HgInSbSe (R3m) / r²SCAN / density 6.555 g/cm³ / mean distance to the nearest neighbour 2.686 Å / lattice constant a 4.549 Å / lattice constant c 21.89 Å / mean distance from the Sb site to its 4 nearest neighbours 2.781 Å
Hf2Ti3ZrN6 (P-3m1) / r²SCAN / density 8.765 g/cm³ / mean distance to the nearest neighbour 2.182 Å / lattice constant a 3.123 Å / lattice constant c 15.16 Å / mean distance from the Zr site to its 6 nearest neighbours 2.261 Å
Bi3SbSeTe5 (Cm) / r²SCAN+D3(BJ) / density 7.256 g/cm³ / mean distance to the nearest neighbour 3.033 Å / lattice constant a 20.91 Å / lattice constant b 4.320 Å / lattice constant c 7.480 Å / β of the conventional cell 96.78 °
MgCu2GeTe3Se (Cm) / r²SCAN / density 5.293 g/cm³ / mean distance to the nearest neighbour 2.504 Å / lattice constant a 8.565 Å / lattice constant b 8.570 Å / lattice constant c 7.227 Å / β of the conventional cell 125.8 °
Rb2PtS2 (Immm) / r²SCAN / density 5.406 g/cm³ / mean distance to the nearest neighbour 2.783 Å / lattice constant a 3.649 Å / lattice constant b 7.330 Å / lattice constant c 9.878 Å / mean distance from the Rb site to its 17 nearest neighbours 3.754 Å; vs observed: a = 3.64, b = 7.33, c = 9.87 Å (diffraction, on the paper's own axes)
Sc2HfCdC (P4/mmm) / PBEsol / density 7.234 g/cm³ / mean distance to the nearest neighbour 2.427 Å / lattice constant a 4.482 Å / lattice constant c 4.489 Å / mean distance from the Cd site to its 12 nearest neighbours 3.171 Å
Al2Cl2I3Br (P1) / r²SCAN+D3(BJ) / density 3.961 g/cm³ / mean distance to the nearest neighbour 2.506 Å / lattice constant a 6.466 Å / lattice constant b 6.513 Å / lattice constant c 7.171 Å / mean distance from Br to its 2 nearest neighbours 2.537 Å
Cd3HgS3Te (Pc) / r²SCAN / density 5.702 g/cm³ / mean distance to the nearest neighbour 2.582 Å / lattice constant a 6.996 Å / lattice constant b 7.414 Å / lattice constant c 11.04 Å / β of the conventional cell 129.2 °
GaAl2Sb3 (C222_1) / r²SCAN / density 4.623 g/cm³ / mean distance to the nearest neighbour 2.665 Å / lattice constant a 6.163 Å / lattice constant b 18.49 Å / lattice constant c 6.164 Å / mean distance from the Sb site to its 4 nearest neighbours 2.669 Å
InGa6P7 (I-4m2) / r²SCAN / density 4.239 g/cm³ / mean distance to the nearest neighbour 2.378 Å / lattice constant a 3.896 Å / lattice constant c 38.70 Å / mean distance from the P site to its 4 nearest neighbours 2.390 Å
CdMg2S2Se (R3m) / r²SCAN / density 3.408 g/cm³ / mean distance to the nearest neighbour 2.501 Å / lattice constant a 4.115 Å / lattice constant c 30.32 Å / mean distance from the Mg site to its 4 nearest neighbours 2.493 Å
PtNi2Co3 (P4/mmm) / r²SCAN / density 11.57 g/cm³ / mean distance to the nearest neighbour 2.497 Å / lattice constant a 2.562 Å / lattice constant c 10.70 Å / mean distance from the Co site to its first shell of neighbours 2.635 Å